Calculated properties

Task: estimate the GGA-PBEsol result for eta2-AlCu.
Answer: V/N 13.6 A^3/atom
When it is measured, the volume is 14.03 Å³/atom (diffraction).

Q: What does r²SCAN+rVV10 give for CoPdS2 (P-6m2, #187)?
A: The V/N is 15.2 A^3/atom.

Task: estimate the EAM (force field) result for TiCoAgAl (I-4m2, #119).
Answer: V/N 15.7 A^3/atom

Q: What does GGA-PBEsol give for Al2TiO5 (Pnnm) (+3% biaxial strain in the (010) plane)?
A: The V/N is 12.1 A^3/atom.

Task: estimate the GGA-PBEsol result for VW3 (Immm, #71) (-2.4% (010) biaxial strain).
Answer: V/N 14.6 A^3/atom

Task: estimate the HSE06+D3 result for MnO3Cl (Cmc21) (at 6 GPa).
Answer: V/N 14.1 A^3/atom

Task: estimate the PET-OMAD-S (machine-learned potential) result for ZnPbHg6S8 (Pm, #6).
Answer: V/N 25.4 A^3/atom

Q: What does BEEF-vdW give for MgCdHg2Se4 (P4mm)?
A: The V/N is 24.4 A^3/atom.

Q: What does PET-OMAD-S (machine-learned potential) give for MgZn5O6 (C222, #21) (-1.6% (010) biaxial strain)?
A: The V/N is 11.7 A^3/atom.

Task: estimate the GGA-PBEsol result for Mg4Ta2Pd3Ir3 (P4/mmm, #123).
Answer: V/N 15.3 A^3/atom

Task: estimate the EAM (force field) result for TiCo3Pt5 (Imm2, #44).
Answer: V/N 13.8 A^3/atom

Q: What does MACE-MPA-0 (machine-learned potential) give for Rb2SrSn2Se4 (C2/m, #12)?
A: The V/N is 34.3 A^3/atom.